Computed values

At the GGA-PBEsol level, CoPtRu2Si5 (No. 156) (remark: doubtful: it relaxed to a cell whose proportions differ from the given one's by over 8%) shows a volume of 14.4 Å³ per atom.
At the CHGNet 0.3.0 (machine-learned potential) level, Rh (Fm-3m) (+1% uniaxial strain along [110]) shows an energy relative to the unstrained cell of 0.679 meV/atom and a uniaxial stress, positive in tension of 1.520 GPa.
At the GFN1-xTB (tight binding) level, Cu$_{2}$MgCl$_{4}$ (Aem2) (remark: doubtful) shows a hole mass (harmonic mean over directions) of 5.022 m_e.
At the BEEF-vdW level, Fe5B2Si (I4/mcm) shows a density of states within about 0.4 eV of the Fermi level of 0.846 states/eV per atom, a spin polarisation near the Fermi level of -42.07 % and a largest spin moment on one atom of 2.046 μB.
At the r²SCAN level, ZnAu$_{5}$P (P4/mmm) shows a volume of 17.5 Å³ per atom.
According to rSCAN, Si$_{7}$C (Pm) (+2% biaxial strain in the (100) plane) has a density of states within about 0.2 eV of the Fermi level of 0.049 states/eV per atom.
According to rev-vdW-DF2, PoBiBr (P3m1) has a mean electron effective mass of 0.11 electron masses.
At the HSE level, BaCaHgP2 (No. 36) shows a calculated smallest direct gap of 1.175 eV and a hole mass (harmonic mean over directions) of 0.276 m_e.
At the r²SCAN level, MnAg3Se4 (I-42m) (spins alternating (110) planes) shows a calculated band gap of 0.00 eV.
At the mTASK level, RbVBr$_{6}$ (F$\bar{4}$3m) shows a calculated band gap of 1.03 eV.
At the EAM (force field) level, Ta$_{3}$W$_{2}$Mo$_{3}$ (Imm2) (-0.5% biaxial strain in the (010) plane) shows an energy relative to the unstrained cell of 1.040 meV/atom and a mean in-plane stress, positive in tension of -2.050 GPa.
According to r2SCAN+D3(BJ), BaAs$_{2}$H$_{8}$ (C2/m) has a volume of 15.0 Å³ per atom.
At the HSE level, PuSi2 (P6/mmm) (remark: not the ground state; doubtful) shows a lowest optical phonon at the zone centre (negative if imaginary) of 101.2 cm⁻¹.
According to PBE+U, NaAgCo2O3 (C2/c) has a lattice constant a of 13.21 Å, a lattice constant b of 10.49 Å, a lattice constant c of 5.778 Å and a β of the conventional cell of 114.2 °.
At the LAK level, Fe$_{5}$CoAl$_{2}$ (Pbam) shows a density of states within about 0.4 eV of the Fermi level of 0.429 states/eV per atom, a spin polarisation near the Fermi level of -32.00 % and a largest spin moment on one atom of 2.944 μB.
At the DFT-LDA level, TaHg$_{5}$ (P4/mmm) (remark: doubtful: it includes the strain energy of another functional's geometry) shows a formation energy of 0.16 eV per atom.
According to SevenNet-l3i5 (machine-learned potential), CuAuSn$_{8}$ (C222) has a volume of 25.5 Å³ per atom.
According to rSCAN, IrAgNi$_{2}$Al$_{4}$ (R$\bar{3}$m) (remark: doubtful: it includes the strain energy of another functional's geometry) has a formation energy of -0.56 eV per atom.
At the PET-OMat-S (machine-learned potential) level, scheelite-type calcium molybdate (+4.5% shear strain between [110] and [001]) shows an energy relative to the unstrained cell of 2.437 meV/atom and a shear stress of 1.323 GPa.
When VSe (P63/mmc) is measured, the volume is 16.59 Å³/atom (diffraction). At the PET-OMat-S (machine-learned potential) level, VSe (P63/mmc) (remark: not the ground state) shows a volume of 17.9 Å³ per atom.
According to r²SCAN, ZnGa2S2TeSe (P1) (-0.8% uniaxial strain along [001]) has an onset of strong absorption (10 per μm) of 2.812 eV, a reflectance at 589 nm of 25.11 %, a refractive index at 589 nm of 3.008, an extinction coefficient at 589 nm of 0.037, a refractive index at 193 nm of 2.207 and an extinction coefficient at 193 nm of 2.170.
According to GGA-PBEsol, Fe$_{4}$PtPd$_{3}$ (P4/mmm) has a formation energy of -0.07 eV per atom.
According to OFR2, C$_{12}$H$_{16}$NiO$_{2}$S$_{8}$ (P$\bar{1}$) (at 2 GPa) has a calculated smallest direct gap of 0.534 eV.
According to r²SCAN, TaCoCu$_{2}$Al$_{4}$ (P4/mmm) has a density of states within about 0.2 eV of the Fermi level of 0.351 states/eV per atom and a spin polarisation near the Fermi level of -12.96 %.